First-principles data

When a substitutional Cd impurity at the Tl site in CsTlCl2 (R3m) (with 14.3% cadmium) is calculated with HSE06 hybrid DFT, the theoretical widest gap near the Fermi level is 2.265 eV, the theoretical gap between filled and empty levels is 1.402 eV, the net spin moment of the cell is 1 μB and the largest spin moment on one atom is 0.413 μB.

We ran HSE06 hybrid DFT on Y substituting for Ca in CaWO4 (I41/a) (25% Y) (remark: doubtful: the run may have ended in a false, metastable or unconverged electronic or spin state) and found that its theoretical widest gap near the Fermi level is 2.972 eV, its theoretical gap between filled and empty levels is 1.781 eV and its largest spin moment on one atom is 0.633 μB.

When neutral O in an interstitial position in NaTi2Cl6 (P-31m) (supercell of 27 atoms) is calculated with GW (G0W0@r2SCAN), the theoretical widest gap near the Fermi level is 2.361 eV and the theoretical gap between filled and empty levels is 1.577 eV.

When a neutral Pb interstitial in MgPb2S2Se (I4/mmm) (30-atom cell) is calculated with HSE06 hybrid DFT (remark: doubtful), the theoretical widest gap near the Fermi level is 0.729 eV.

When a substitutional Pb impurity at the In site (site 1 of 2) in ZnIn2MnO6 (R3) (1 out of 8) is calculated with DD-r2SCANH (remark: doubtful), the theoretical widest gap near the Fermi level is 1.404 eV.

We ran HISS on K2MoO3S (C2/m) and found that its theoretical widest gap near the Fermi level is 4.631 eV and its theoretical gap between filled and empty levels is 4.631 eV.

We ran optB88-vdW on FeGa3 (P42/mnm) and found that its theoretical widest gap near the Fermi level is 0.473 eV and its theoretical gap between filled and empty levels is 0.473 eV.

We ran HSE06 hybrid DFT on KCuS (Pnma) and found that its theoretical widest gap near the Fermi level is 3.083 eV and its theoretical gap between filled and empty levels is 3.083 eV.

When Ag substituting for Lu in Lu2Si2O7 (C2/m) (1 in 6) is calculated with DFT (PBEsol), the theoretical widest gap near the Fermi level is 3.684 eV and the theoretical gap between filled and empty levels is 0.446 eV. In the lab, undoped Lu2Si2O7 (C2/m) shows an optical gap of 7.15 eV (10 K, exciton peak in synchrotron VUV luminescence excitation).

We ran r2SCAN+D3(BJ)-ATM on a substitutional P impurity at the Se site (site 4 of 6) in Cu3GaAl2Se6 (C2) (1 out of 12) and found that its theoretical widest gap near the Fermi level is 1.272 eV and its theoretical gap between filled and empty levels is 0.000 eV.

We ran HSE06 hybrid DFT on KLaTi2O6 (Amm2) and found that its theoretical widest gap near the Fermi level is 3.422 eV and its theoretical gap between filled and empty levels is 3.422 eV.

We ran WC on KHO (P21/c) and found that its theoretical widest gap near the Fermi level is 4.015 eV and its theoretical gap between filled and empty levels is 4.015 eV.